DFT results

[PBE] monoclinic HfTiO₄ in P2₁/m, no. 11, neutral H at an interstitial site, 24-atom cell, from the pure elements: formation energy = 1.47 eV
[PBE] cubic Pt₃Al in Pm3̄m, no. 221, (1 1 1)-oriented surface, 4.5 Å film: density of states within about 0.2 eV of the Fermi level = 0.923 states/eV per atom
[PBE] CdSnPBi in R3m, (11-20) surface, 4.5 Å film: electron affinity = 4.06 eV
[revPBE] tetragonal Zn₂SO in P4/mmm, no. 123: lowest optical phonon at the zone centre (negative if imaginary) = -157.8 cm⁻¹
[PBEsol] rock-salt CdS in Fm-3m, (001) surface, 5.4 Å film: mean distance to the nearest neighbour = 2.608 Å, distance between the film's outermost nuclei = 2.922 Å, shortest distance between two atoms = 2.608 Å
[PBE] TiSe in Pnma, (001) surface, 6.2 Å film (remark: doubtful: it includes the strain energy of another functional's geometry): surface energy = 0.90 J/m2
[r2SCAN] MgF2 in Pa-3: computed widest gap near the Fermi level = 8.020 eV, computed gap between filled and empty levels = 8.020 eV [experiment: MgF2 (P42/mnm): band gap = 12.2 eV]
[PBE] ferroelectric LiNbO₃: density = 4.518 g/cm³, mean distance to the nearest neighbour = 1.924 Å, lattice constant a = 5.186 Å, lattice constant c = 14.00 Å, mean distance from Nb to its 6 nearest neighbours = 2.020 Å [experiment: density = 4.64 g/cm³ (trigonal, X-ray density), a = 5.15, c = 13.863 Å (ferroelectric, single crystal, 298 K)]
[LDA] PtSTe in P3m1, (11-20) surface, 3.8 Å film (remark: doubtful: it includes the strain energy of another functional's geometry): surface energy = 0.84 J/m2
[rev-vdW-DF2] monoclinic WMoTe₄ in C2/m, no. 12, two-dimensional crystal, 2 layers: mean distance to the nearest neighbour = 2.731 Å, height between the outermost atoms = 10.67 Å, mean spacing of the layers = 7.034 Å
[MACE-MPA-0 (machine-learned potential)] SnO2 in P3121: shear modulus (Hill average) = 4.45 GPa, Young's modulus (Hill average) = 10.46 GPa, elastic constant C11 = 15.88 GPa, elastic constant C12 = 4.97 GPa, elastic constant C13 = -1.51 GPa, elastic constant C33 = 14.00 GPa [experiment: SnO2 (P42/mnm): shear modulus = 101.8 GPa (single crystal, average of measured elastic constants), Young's modulus = 263 GPa (298 K)]
[PET-OMat-S+D3(BJ) (machine-learned potential)] ScHO2 in Cmc21: volume = 10.5 Å³/atom
[LDA] beta-MnO2 in P42/mnm, neutral O vacancy, 24-atom cell, O-rich (remark: doubtful: it includes the strain energy of another functional's geometry): formation energy = 3.51 eV
[PBEsol] CaSi₂, slab model of the (112̄0) surface, about 8 Å thick, with Sr for the outermost Ca: mean distance to the nearest neighbour = 2.615 Å, height between the outermost atoms = 6.465 Å, distance from a replaced site to the nearest atom of the rest of the film = 3.232 Å
[LDA] orthorhombic NaBiS₂ in Fdd2, no. 43, (1 0 0)-oriented surface, 10.2 Å film: ionization potential = 4.92 eV
[LDA] NiPt, (110) film, about 12 Å thick ({100} on the underlying cubic axes), with Cu for the outermost Pt: magnetic moment = 0.43 μB/atom
[RPBE] tetragonal Ti₄CS in I4̄m2, no. 119, (1 0 0)-oriented surface, 4.5 Å film (remark: doubtful: it includes the strain energy of another functional's geometry): surface energy = 0.95 J/m2
[rev-vdW-DF2] GeTe, slab model of the (100) surface, about 12 Å thick, with Sn for the outermost Ge: mean distance to the nearest neighbour = 2.916 Å, height between the outermost atoms = 9.173 Å, distance from a replaced site to the nearest atom of the rest of the film = 2.964 Å
[r2SCAN] monoclinic Pd₂Au₃Ag in C2/m, no. 12, (1 0 0)-oriented surface, 4.6 Å film (remark: doubtful): work function = 5.31 eV
[PBE+D3] cubic AlIn₃N₄ in P4̄3m, no. 215, Pb incorporated on the Al sublattice, 1 in 4: computed widest gap near the Fermi level = 0.677 eV, computed gap between filled and empty levels = 0.000 eV
[PBE] β-Co: density of states within about 0.2 eV of the Fermi level = 1.124 states/eV per atom, mean Fermi velocity = 3.804 10⁵ m/s, spin polarisation near the Fermi level = -73.36 %, largest spin moment on one atom = 1.675 μB [experiment: Co (cubic close-packed (fcc), nanocrystalline, Fm-3m): ordered moment = 1.8 μB (film, 21.6 nm, for Co, 300 K, SQUID magnetometry)]
[WC] Ti2AuCu in P4mm, (110) surface, 4.5 Å film: work function = 4.14 eV
[LDA] trigonal HfSiC₂ in P3m1, no. 156: lowest optical phonon at the zone centre (negative if imaginary) = 162.3 cm⁻¹
[vdW-DF-cx] BiSbSe₂Te, neutral missing Se atom (next to 2 Bi and 1 Sb) in a sheet, 20-atom cell, from the pure elements (remark: doubtful: it includes the strain energy of another functional's geometry): formation energy = 1.51 eV
[PBEsol] SiC in Cmc21, N substituting for C (site 1 of 2), under +2% of biaxial strain in the (11-20) plane, 1 in 16: lattice constant a = 3.050 Å, lattice constant b = 5.441 Å, lattice constant c = 10.28 Å, mean distance from the doped site to its 4 nearest neighbours = 1.943 Å, change in volume per atom = -0.377 %
[PBE] Sc2AlN3 in Immm, neutral Li interstitial, 30-atom cell, from the pure elements: formation energy = 2.41 eV
[PBEsol] Ga2NP in P3m1, S substituting for P, 1 in 9: lattice constant a = 3.513 Å, lattice constant c = 5.838 Å, mean distance from the doped site to its 4 nearest neighbours = 2.346 Å, change in volume per atom = 0.540 %
[r²SCAN+rVV10] rhombohedral BiSbTe₃ in R3m, no. 160, two-dimensional crystal, 3 layers: cleavage energy = 0.31 J/m2
[PBEsol] tetragonal TaNbC₂ in P4/mmm, no. 123: lowest optical phonon at the zone centre (negative if imaginary) = 181.1 cm⁻¹
[PBE+D3] tetragonal In₃Ga₂P₅ in I4̄m2, no. 119, (1 0 0)-oriented surface, 6.1 Å film: ionization potential = 5.24 eV
[PBE] rhombohedral CdZnSe₂ in R3m, no. 160, (112̄0)-oriented surface, 6.2 Å film (remark: doubtful: it includes the strain energy of another functional's geometry): surface energy = 0.28 J/m2
[PBE] trigonal TaMoN₂ in P3̄m1, no. 164: density of states within about 0.4 eV of the Fermi level = 0.426 states/eV per atom, shear modulus (Hill average) = 202.1 GPa, Young's modulus (Hill average) = 505.2 GPa, elastic constant C11 = 527.2 GPa, elastic constant C12 = 234.9 GPa, elastic constant C13 = 192.6 GPa